Calculated properties

When Th5GeSe4 (space group Immm) is calculated with r2SCAN+rVV10, the mass per unit volume is 9.74 g/cm³, the energy relative to the most stable decomposition products is 5 meV/atom, the cohesive energy is 6.28 eV/atom and the D(E_F) is 0.64 per eV per atom. When Nd4AsS3 (space group I4/mmm) is calculated with r2SCAN+rVV10, the formation energy from the elements is -2.23 eV/atom. We ran r2SCAN+rVV10 on Cu5Si (pentacopper silicide) (space group P-62m) and found that its formation energy from the elements is -0.06 eV/atom. We ran r²SCAN on Hf3ZrN (space group Cm) and found that its elongation of the Wulff shape is 1.06, its equilibrium crystal shape (ECS) flatness is 1.06, its relative area of the most exposed facet family in the Wulff construction is 18 %, its weighted surface energy of the Wulff shape is 2.081 J/m2, its formation energy of a 5 nm nanoparticle is -0.500 eV/atom and its sphericity of the Wulff shape is 0.95. When MnP-type nickel monogermanide (no spin) is calculated with r2SCAN+rVV10, the cell volume per atom is 13.2 A^3/atom. Experiment gives NiGe (Pnma) a volume of 13.40 Å³/atom (diffraction). When NiIr3Si2 (space group P21/m) is calculated with r²SCAN, the magnetic moment is 0.00 μB per atom. When the HfMn6Ga2Sn4 (0001) surface (space group P6/mmm) is calculated with RPBE, the adsorption energy of atomic nitrogen at the GGA-RPBE level is -0.51 eV. We ran r2SCAN+rVV10 on Yb4Bi3 (space group I-43d) (remark: the magnetic order is undecided) and found that its highest magnetic moment on any atom is 0.22 μB, its volume magnetization μ_0M is 0.05 T, its magnitude of the spin polarization at the Fermi level is 94 % and its energy advantage of parallel spin alignment over the best alternative arrangement is 0.0 meV per magnetic atom. When the LuTiTaO6 (1 3 1) surface (space group P21/c) is calculated with r²SCAN, the ionization energy is 7.05 eV. When Hf2TiO6 (space group P21/c) is calculated with r2SCAN+rVV10, the magnetic moment is 0.00 μB per atom. We ran PBEsol on Ba7RhTa16O48 (space group P-31m) and found that its formation energy from the elements is -2.92 eV/atom. We ran a fit to the RPA's screening (on r2SCAN's bands) on InGaTeSe (space group P-6m2) and found that its range-separation parameter of the model dielectric function is 1.15 Å⁻¹. We ran RPBE on Ti5InAl4 (space group P4/mmm) (remark: −1.72 eV and −1.03 eV on other faces) and found that its RPBE-calculated adsorption energy E_ads for OH is -1.981 eV. When Ca2AgTaO6 (space group P21/m) is calculated with a learned potential, harmonic, on a structure that the potential relaxed and DFT didn't, the minimum optical mode frequency at Γ from a machine-learning force field (MLFF, imaginary modes negative) is 83 cm⁻¹, the MLIP highest zone-center phonon frequency without the non-analytical correction is 881 cm⁻¹, the lowest phonon frequency at cell-doubling wavevectors from a machine-learning potential (negative if imaginary) is 37 cm⁻¹, the MLIP minimum phonon frequency ω_min (negative if imaginary, otherwise 0) is 0 cm⁻¹, the maximum phonon frequency (machine-learning potential) is 881 cm⁻¹ and the mean phonon frequency ⟨ω⟩ (MLIP) is 340 cm⁻¹. When the NbPd6Ag (0 0 1) surface (space group Cmmm) is calculated with r²SCAN (remark: on (001), next to Nb and Pd), the r2SCAN energy of H2 fragments coadsorbed on neighboring sites is -0.65 eV. When SrEu2Zn (space group Cmcm) is calculated with r2SCAN+rVV10, the highest magnetic moment on any atom is 7.03 μB, the volume magnetization μ_0M is 1.28 T, the magnitude of the spin polarization at the Fermi level is 66 % and the energy advantage of parallel spin alignment over the best alternative arrangement is 21 meV per magnetic atom. We ran r²SCAN on Sr3Ga2O6 (space group R-3) and found that its formation energy from the elements is -2.62 eV/atom. We ran r2SCANh on In7Ga24SiN32 (space group P-43m) and found that its magnetic moment is 0.00 μB per atom. When YNi5Zn7 (space group Imm2) is calculated with r²SCAN, the formation energy from the elements is -0.30 eV/atom. When orthorhombic perovskite YGaO3 (ion: Cu, by: interstitial, directions: 1) is calculated with HSE06 (on a learned potential's structures, which DFT didn't relax again where its forces were small, with any size correction from that potential's own relaxations, and in HSE06's lattice), the HSE06 diffusion barrier for interstitial copper along the most favourable path is 0.714 eV. When the (10-11) surface of HfTe (space group R-3m) is calculated with r2SCAN+rVV10, the surface energy γ is 0.05 J/m2. When TlPb4Se5 (space group I4/mmm) is calculated with r2SCAN+rVV10, the magnetic moment is 0.00 μB per atom. We ran r²SCAN on the tetragonal triiron boride (0 0 1) surface (space group I-4) and found that its WF is 4.76 eV. When In7GaO12 (space group C2/c) is calculated with an optimally tuned hybrid (PBE-based, with a spin-orbit correction), the excess of the minimum direct energy gap over E_g as predicted by the optimally tuned hybrid is 0.03 eV.